Calculated properties

formula	symmetry	case	observed	method	remark	result
Be₂Cd₂HgSe₅	P3m1	-	-	PBE	doubtful: the gap is so narrow that the bands may be crossed or inverted	theoretical bandgap energy 0.09 eV
V₂Se₈I	I422	-	-	PET-OMat-S (machine-learned potential)	-	volume 27.4 A^3/atom
ZrS2	I41/amd	-	ZrS2 (hexagonal, P-3m1): density = 3.87 g/cm³	PBE+D3(BJ)	-	ρ_calc 3.771 g cm⁻³; ⟨dNN⟩ 2.534 Å; cell parameter a 5.060 Å; c-axis length 10.69 Å; minimum distance from Zr to any other atom 2.534 Å
HfS3	P21/m	+3% biaxial strain in the (001) plane	unstrained HfS3 (ZrSe3 type, P21/m): optical gap = 2.8 eV (optical absorption)	PBE+D3(BJ)	-	theoretical bandgap energy 1.19 eV
V₂Te₃	P-31c	-	-	r2SCAN	-	near-Fermi-level density of states (DOS, window half-width ≈ 0.4 eV) 0.669 states/eV per atom; spin polarization around the Fermi energy 86.73 %; maximum local spin moment 2.162 μ_B
NbW4	R-3m	-	-	PBE	-	volume 16.4 A^3/atom
Ca₃VO₄	Pm-3m	-	-	PET-OMat-S (machine-learned potential)	-	Hill shear modulus 75.45 GPa; isotropic Young's modulus in the Voigt–Reuss–Hill (VRH) scheme 185.0 GPa; Poisson's ratio (Voigt–Reuss–Hill average) 0.226; longitudinal sound velocity vl (polycrystalline) 7.609 km/s; aggregate shear-wave velocity VS 4.527 km/s; Debye temperature from elastic wave velocities 630.5 K
MoCl3	-	sheet, +1.2% biaxial strain in its plane	-	PBE	-	maximum local spin moment 0.776 μ_B
RuAl2	Fddd	-	band gap = 0.3 eV (polycrystal, 95% dense, Arrhenius fit of resistivity above 500 K)	HSE06	-	theoretical bandgap energy 0.58 eV
Ag₃Sb	Pmm2	-	-	r2SCAN	-	maximum first-shell Ag–neighbour separation r_max 3.242 Å
SnCdGe₂Sb₄	Cm	-	-	WC	-	near-Fermi-level density of states (DOS, window half-width ≈ 0.2 eV) 0.387 states/eV per atom
In₂Ga₃AlP₆	P3m1	-	-	GFN1-xTB (tight binding)	without LO-TO splitting	highest-frequency Γ mode without LO–TO splitting 382 cm⁻¹
Ni₃Cu₃Sn₂	P-6m2	+4.5% shear strain between [11-20] and [1-100]	-	r2SCAN	-	near-Fermi-level density of states (DOS, window half-width ≈ 0.2 eV) 0.490 states/eV per atom
CdSiCS	P3m1	-	-	PBEsol	-	electron band mass 0.31 m_e
lanarkite-type dilead molybdate	-	+3% uniaxial strain along [100], other dimensions held	unstrained Pb2MoO5 (C2/m): band gap = 4.25 eV (single crystal, optical absorption edge)	HSE06@PBE	-	theoretical bandgap energy 4.00 eV
Al₆PAs₅	Pm	-4.5% biaxial strain in the (001) plane	-	LDA	-	theoretical bandgap energy 0.75 eV
HfTiO4	R-3m	-	HfTiO4 (orthorhombic alpha-PbO2 type, disordered, Pbcn): formation enthalpy = -2034 kJ/mol (powder, 298 K, oxide-melt solution calorimetry with tabulated oxide enthalpies)	LAK	-	ΔEf -3.47 eV/atom
InGaSeTe	P-3m1	-1% biaxial strain in the (0001) plane	-	PBE+D3(BJ)	-	volume 29.2 A^3/atom
Cd4TeS3	P-43m	+1.6% uniaxial strain along [111]	-	PBEsol	-	cell parameter a 6.010 Å; ρ_calc 5.153 g cm⁻³; ⟨dNN⟩ 2.578 Å; smallest first-neighbour distance of sulfur 2.551 Å; maximum first-shell S–neighbour separation r_max 2.561 Å; mean transverse strain ε_trans -0.502 %
In₄Te₂SeS	Cm	-	-	HSE06@PBE	-	theoretical bandgap energy 0.82 eV
bismuth disulfide (BiS₂)	C2/m	-0.8% uniaxial strain along [100]	-	PBEsol	-	reciprocal of the direction-averaged inverse hole effective mass 0.295 m_e; energy difference ΔE with respect to the unstrained lattice 0.416 meV atom⁻¹; uniaxial stress σ (positive in tension) -0.689 GPa
copper(II) selenide (CuSe)	P4₂/mmc	-	CuSe (α, P63/mmc): formation enthalpy = -39.5 kJ/mol (298.15 K, direct synthesis calorimetry)	LDA	-	ΔEf -0.05 eV/atom
NbRuCo3Cu3	P-4m2	-	-	SevenNet-l3i5 (machine-learned potential)	without LO-TO splitting	highest-frequency Γ mode without LO–TO splitting 241 cm⁻¹
TaMo₃S₇Te	Cm	-1.5% biaxial strain in the (100) plane, other dimensions held	-	vdW-DF-cx	-	theoretical bandgap energy 0.00 eV